{"formula": "CaPdGa2Ge", "sg": "I4mm, tetragonal", "xc": "r2SCAN+rVV10", "average DOS within approximately ±0.2 eV of the Fermi level [states/eV per atom]": 0.298}
{"formula": "TaAgCu4", "sg": "F-43m", "xc": "HSE06", "E_f [eV per atom]": 0.18}
{"formula": "BaMg3Se4", "sg": "P63/mmc, hexagonal", "xc": "DD-RSH-CAM", "calculated minimum direct band gap [eV]": 2.826}
{"formula": "LaY3O6", "sg": "Cm", "xc": "r²SCAN", "static relative permittivity": 21.9}
{"formula": "TiNb2Co6Ga3", "sg": "Immm, orthorhombic", "xc": "PBEsol", "bulk modulus B [GPa]": 212}
{"formula": "CoS", "sg": "F-43m, cubic", "xc": "OFR2", "average DOS within approximately ±0.2 eV of the Fermi level [states/eV per atom]": 1.104, "average Fermi velocity [10⁵ m/s]": 4.419}
{"formula": "BeTe", "sg": "F-43m, cubic", "case": "-0.5% uniaxial strain along [001]", "xc": "r²SCAN", "ρ [g/cc]": 5.008, "mean nearest-neighbor separation [Å]": 2.450, "shortest Te–X distance (X in the first shell) [Å]": 2.450, "longest Te–neighbour distance in the first coordination sphere [Å]": 2.450, "mean ε_trans [%]": 0.139, "experimental value": "unstrained BeTe (zincblende, F-43m): density 5.09 g/cm³ (calculated (X-ray) density)"}
{"formula": "LuAu2GaS4", "sg": "I-4, tetragonal", "xc": "PBEsol", "direction-averaged hole mass mh (harmonic mean) [mₑ]": 1.393}
{"formula": "AuCu", "sg": "Pmmn, orthorhombic", "xc": "r²SCAN", "cell parameter a [Å]": 2.814, "c-axis lattice parameter [Å]": 6.042, "ρ [g/cc]": 14.73, "mean nearest-neighbor separation [Å]": 2.605, "experimental value": "AuCu (tetra-auricupride, P4/mmm): density 15.03 g/cm³"}
{"formula": "BaNiGe", "sg": "P4/nmm, tetragonal", "xc": "r²SCAN", "mean atomic volume [Å³/atom]": 28.2, "experimental value": "BaNiGe (Pnma): volume 25.03 Å³/atom (293 K, diffraction)"}
{"formula": "Ti3S5Se", "sg": "R3, rhombohedral", "xc": "r2SCAN+D3(BJ)", "mean atomic volume [Å³/atom]": 19.6}
{"formula": "Zr2CdN", "sg": "Cmcm, orthorhombic", "xc": "optB88-vdW", "average DOS within approximately ±0.2 eV of the Fermi level [states/eV per atom]": 0.565}
{"formula": "IrSiGe", "sg": "Pmn21, orthorhombic", "xc": "OFR2", "average DOS within approximately ±0.2 eV of the Fermi level [states/eV per atom]": 0.341}
{"formula": "GaAl5N5P", "sg": "P3m1, trigonal", "case": "+1% biaxial strain in the (0001) plane", "xc": "vdW-DF-cx", "average DOS within approximately ±0.4 eV of the Fermi level [states/eV per atom]": 0.080}
{"formula": "LiSr2CuSb2", "sg": "P-6m2", "xc": "PBEsol", "frequency of the lowest Γ-point optical mode (negative values denote imaginary frequencies) [cm-1]": 72.89}
{"formula": "K2PdH6", "sg": "Fm-3m, cubic", "xc": "MACE-MPA-0 (machine-learned potential)", "E_f [eV per atom]": -0.28}
{"formula": "Ti4Co3Cu", "sg": "Pmmm, orthorhombic", "case": "+1.5% shear strain between [100] and [010]", "xc": "vdW-DF2", "net magnetic moment μ [μ_B/atom]": 0.23}
{"formula": "SrRh3Ga2", "sg": "P6/mmm, hexagonal", "xc": "PBEsol", "remark": "doubtful", "average DOS within approximately ±0.2 eV of the Fermi level [states/eV per atom]": 0.545}
{"formula": "Cu2SiO4", "sg": "I-42d, tetragonal", "case": "+1.6% biaxial strain in the (001) plane, other dimensions held", "xc": "PBEsol", "remark": "doubtful", "frequency of the lowest Γ-point optical mode (negative values denote imaginary frequencies) [cm-1]": 93.31}
{"formula": "ordered CdSe0.5Te0.5", "sg": "R3m, rhombohedral", "case": "-1% uniaxial strain along [0001]", "xc": "r²SCAN", "mean ε_trans [%]": 0.303}
{"formula": "BaSrCdAs2", "sg": "Cmc21", "case": "-1% biaxial strain in the (001) plane", "xc": "r²SCAN", "frequency of the lowest Γ-point optical mode (negative values denote imaginary frequencies) [cm-1]": 61.93}
{"formula": "Ga2AlAsSb2", "sg": "P3m1", "case": "on the lattice of Ga2AlPSb2", "xc": "r²SCAN", "calculated band-gap energy [eV]": 0.00}
{"formula": "Ca2GeSiN4", "sg": "I-4, tetragonal", "xc": "PBEsol", "frequency of the lowest Γ-point optical mode (negative values denote imaginary frequencies) [cm-1]": 148.7, "average high-frequency dielectric constant": 5.362, "directionally averaged long-wavelength refractive index": 2.316, "double refraction (ne − no)": -0.054}
{"formula": "KRbLiVTe4", "sg": "I-4, tetragonal", "xc": "r2SCANh", "calculated minimum direct band gap [eV]": 1.432}